Simulation summary

## cubic PtBaGe (P213)
r2SCAN results
lattice parameter a: 6.790 angstrom
density ρ: 8.593 g cm⁻³
average distance from each atom to its closest neighbor: 2.693 angstrom
lab value: a = 6.747 Å (chiral cubic, single crystal, 300 K, x-ray diffraction)

## monoclinic C2H8N4O3 (P21/c)
r²SCAN+D3(BJ) results
lattice parameter a: 8.950 angstrom
unit cell dimension b: 4.804 angstrom
unit-cell edge length c: 13.19 angstrom
density ρ: 1.595 g cm⁻³
average distance from each atom to its closest neighbor: 1.075 angstrom
β (conventional cell): 92.53 deg

## PbHg4S5 (I4/mmm), at 1 GPa
r2SCAN results
lattice parameter a: 3.990 angstrom
unit-cell edge length c: 27.51 angstrom
density ρ: 8.872 g cm⁻³
average distance from each atom to its closest neighbor: 2.708 angstrom
shortest S nearest-neighbour distance: 2.667 angstrom
longest S bond length in the first coordination shell: 2.854 angstrom

## rhombohedral Hg2Cd2MgS5 (R3m), at 2 GPa
r2SCAN results
lattice parameter a: 4.104 angstrom
unit-cell edge length c: 50.11 angstrom
density ρ: 5.524 g cm⁻³
average distance from each atom to its closest neighbor: 2.496 angstrom
shortest Mg nearest-neighbour distance: 2.419 angstrom
longest Mg bond length in the first coordination shell: 2.458 angstrom

## Ga5AlP2Sb4 (C2)
r2SCAN results
lattice parameter a: 17.64 angstrom
unit cell dimension b: 5.922 angstrom
unit-cell edge length c: 5.907 angstrom
density ρ: 4.976 g cm⁻³
average distance from each atom to its closest neighbor: 2.476 angstrom
β (conventional cell): 90.03 deg

## trigonal Al6Cu2AgNi (P3m1)
r2SCAN results
lattice parameter a: 4.151 angstrom
unit-cell edge length c: 10.04 angstrom
density ρ: 5.051 g cm⁻³
average distance from each atom to its closest neighbor: 2.455 angstrom

## hexagonal Sn2Fe3Ge (P6/mmm), spins parallel
PBEsol results
lattice parameter a: 5.013 angstrom
unit-cell edge length c: 4.454 angstrom
density ρ: 8.181 g cm⁻³
average distance from each atom to its closest neighbor: 2.556 angstrom

## Mo4Ru6CoNi (Cm), -0.75% uniaxial strain along [001]
r2SCAN results
lattice parameter a: 26.15 angstrom
unit cell dimension b: 2.731 angstrom
unit-cell edge length c: 4.675 angstrom
density ρ: 11.20 g cm⁻³
average distance from each atom to its closest neighbor: 2.615 angstrom
shortest Ru nearest-neighbour distance: 2.533 angstrom

## NiPtTe10 (C2/m), -1% biaxial strain in the (001) plane
r2SCAN results
lattice parameter a: 10.30 angstrom
unit cell dimension b: 8.059 angstrom
unit-cell edge length c: 9.807 angstrom
density ρ: 7.271 g cm⁻³
average distance from each atom to its closest neighbor: 2.711 angstrom
shortest Ni nearest-neighbour distance: 2.610 angstrom

## NdOI (P4/nmm)
rVV10 results
lattice parameter a: 4.103 angstrom
unit-cell edge length c: 9.070 angstrom
density ρ: 6.247 g cm⁻³
average distance from each atom to its closest neighbor: 2.720 angstrom
lab value: a = 4.056, c = 9.183 Å (PbFCl type)

## monoclinic Ti3ZrO8 (Pm), +1.2% uniaxial strain along [010]
r2SCAN results
lattice parameter a: 4.927 angstrom
unit cell dimension b: 3.087 angstrom
unit-cell edge length c: 9.662 angstrom
density ρ: 4.101 g cm⁻³
average distance from each atom to its closest neighbor: 1.947 angstrom
shortest Ti nearest-neighbour distance: 1.880 angstrom

## tetragonal SnAu2Sb (P4/mmm), -0.8% uniaxial strain along [110]
r2SCAN results
lattice parameter a: 4.014 angstrom
unit-cell edge length c: 5.712 angstrom
density ρ: 11.45 g cm⁻³
average distance from each atom to its closest neighbor: 2.825 angstrom
shortest Sn nearest-neighbour distance: 2.825 angstrom
longest Sn bond length in the first coordination shell: 2.856 angstrom

## monoclinic C24H20O4 (P21/c), at 2 GPa
r²SCAN+D3(BJ) results
lattice parameter a: 11.53 angstrom
unit cell dimension b: 4.687 angstrom
unit-cell edge length c: 17.61 angstrom
density ρ: 1.591 g cm⁻³
average distance from each atom to its closest neighbor: 1.157 angstrom
shortest O nearest-neighbour distance: 1.235 angstrom
lab value: C24H20O4 (P21/c): a = 9.172, b = 6.048, c = 9.545 Å (290 K, synchrotron powder XRD, on the paper's own axes)

## Ni5In2 (Cccm), +3% biaxial strain in the (001) plane
r2SCAN results
lattice parameter a: 6.466 angstrom
unit cell dimension b: 11.52 angstrom
unit-cell edge length c: 5.162 angstrom
density ρ: 9.039 g cm⁻³
average distance from each atom to its closest neighbor: 2.496 angstrom
shortest In nearest-neighbour distance: 2.625 angstrom

## orthorhombic SiN (Pnnm), at 8 GPa
r2SCAN results
lattice parameter a: 4.663 angstrom
unit cell dimension b: 7.079 angstrom
unit-cell edge length c: 2.854 angstrom
density ρ: 2.967 g cm⁻³
average distance from each atom to its closest neighbor: 1.721 angstrom
lab value: SiN (phase not stated) at ambient pressure: density = 3.17 g/cm³ (silicocyanogen, (Si2N2)x)

## rock-salt MgS (Fm-3m)
r2SCAN results
lattice parameter a: 5.194 angstrom
density ρ: 2.671 g cm⁻³
average distance from each atom to its closest neighbor: 2.597 angstrom
lab value: a = 5.19 Å (NaCl, 298 K), density = 2.68 g/cm³ (cubic, 298 K)